crystal	symmetry	system	experiment	functional	remark	result
orthorhombic RuTiO4(010) surface	Cmmm	9.9 Å thin film	-	r2SCAN	-	magnetization M 0.3 μB per atom
rhombohedral BiAlO3(11-20) surface	R-3	7.6 Å thin film	-	r2SCAN	-	ionisation energy 6.1 eV
ZrTiSi4	Amm2	(010) surface, 3.6 Å film	-	optB88-vdW	doubtful: it includes the strain energy of another functional's geometry	specific surface energy 2.1 J/m²
monoclinic In3Sc4N7	Cm	neutral Sc antisite on the In site (site 3 of 3), 42-site supercell, all Δμ = 0 relative to the elemental phases	-	SevenNet-0 (machine-learned potential)	-	defect formation enthalpy ΔHf -4.4 eV
gamma-aluminum trihydride(010) surface	-	7.4 Å thin film	bulk AlH3 (R-3c): optical gap = 3.72 eV (powder, UV-vis diffuse reflectance absorption edge)	HSE06@PBE	-	calculated band gap 4.1 eV
trigonal Hf2CrCN2	P3m1	-	-	PBEsol	-	volume per atom 11 A^3/atom
hexagonal ordered Ta0.5Nb0.5N	P-6m2	neutral Ta antisite on the Nb site, cell size N_atoms = 36	-	PBEsol	-	DOS near EF (about ±0.4 eV) 0.090 states/eV per atom
orthorhombic GaIn2AsSb2	Imm2	-	-	PBE	-	lowest zone-centre optic mode frequency (negative when imaginary) 39.10 cm-1
corundum-type divanadium trioxide(0001) surface	-	9.6 Å thin film	-	AM05	-	magnetization M 0.6 μB per atom
NbWS4	Pmma	sheet, 1 layer	-	r2SCAN+rVV10	-	DOS near EF (about ±0.2 eV) 0.406 states/eV per atom
tetragonal BiCuOTe(100) surface	P4/nmm	4.0 Å thin film	-	PBEsol	-	⟨dNN⟩ 2.263 Å; slab thickness between the outermost nuclei 2.443 Å; minimum interatomic distance 2.107 Å
rutile-type silicon(IV) oxide	-	-	volume = 7.75 Å³/atom (diffraction)	BKS (force field)	-	volume per atom 8 A^3/atom
CdZnO2	P3m1	neutral Cd vacancy, 36-atom cell	-	PBE	-	average displacement of first-nearest-neighbor atoms away from the defect site 0.052 Å; maximum atomic displacement in the host lattice 0.161 Å
tetragonal ordered Rb1.5K0.5HF	I4/mmm	neutral Rb vacancy (next to 4 F and 2 H), 32-site supercell, all Δμ = 0 relative to the elemental phases	-	r2SCAN	-	defect formation enthalpy ΔHf 3.7 eV
orthorhombic Al2GaP2As(010) surface	Imm2	5.9 Å thin film	-	r2SCAN	-	ionisation energy 5.7 eV
Cd4Zn2Te3S3	C2	-	-	PBEsol	-	volume per atom 27 A^3/atom
hexagonal VCrS4	P-6m2	neutral Cr antisite on the vanadium site, cell size N_atoms = 24	-	PBE+D3(BJ)	-	average displacement of first-nearest-neighbor atoms away from the defect site -0.031 Å; maximum atomic displacement in the host lattice 0.031 Å
monoclinic ordered Ge0.5Si0.5O2	P2_1	-	-	PBE	-	lattice constant a 5.064 Å; b lattice parameter 5.100 Å; c lattice constant 7.135 Å; ρ 2.968 g/cm³; ⟨dNN⟩ 1.685 Å; lattice angle β of the conventional cell 90.28 °
rock-salt ZrN	Fm-3m	(110) surface, 9.6 Å film	-	LDA	-	DOS near EF (about ±0.2 eV) 0.354 states/eV per atom
fluorite-type CoSi2	Fm-3m	(111) surface, 12.3 Å film	-	PBEsol	-	specific surface energy 1.7 J/m²
cubic Pb3SnCs4Br12	Im-3m	-	-	r2SCAN	-	harmonic mean of the directional hole effective masses 0.147 mₑ
tetragonal ZnYNaN2	I4mm	-	-	PBE	doubtful	static k value 21
GeSi3C3Sn	P3m1	neutral H interstitial, 32-atom cell, from the pure elements	-	LDA	doubtful: it includes the strain energy of another functional's geometry	defect formation enthalpy ΔHf 0.1 eV
trigonal InBPSb(11-20) surface	P3m1	5.8 Å thin film	-	WC	-	ionisation energy 4.8 eV
tetragonal Au4Ti	I4/m	-	-	WC	doubtful	DOS near EF (about ±0.2 eV) 0.477 states/eV per atom
rhombohedral InCuPI(11-20) surface	R3m	10.3 Å thin film	-	HSE06+D4	-	calculated direct gap Eg,dir 1.816 eV
tetragonal YBiO2Te(100) surface	I4mm	5.8 Å thin film	-	MACE-MPA-0 (machine-learned potential)	-	specific surface energy 0.8 J/m²
Ag3Pd	-	film with its surfaces parallel to the (100) planes, thickness ≈ 10 Å	-	r2SCAN	-	DOS near EF (about ±0.2 eV) 0.272 states/eV per atom
tetragonal hafnium(IV) oxide(100) surface	-	5.3 Å thin film	-	r2SCAN	-	slab thickness between the outermost nuclei 3.743 Å; minimum interatomic distance 2.024 Å
monoclinic ordered Na0.5Li0.5TiO2(010) surface	C2/m	4.4 Å thin film	-	LDA	-	work function 2.6 eV
β-trigermanium tetranitride(0001) surface	-	4.7 Å thin film	-	PBE	-	ionisation energy 6.1 eV
CaPd2As2	I4/mmm	(100) surface, 4.3 Å film	-	MACE-MPA-0 (machine-learned potential)	-	specific surface energy 0.7 J/m²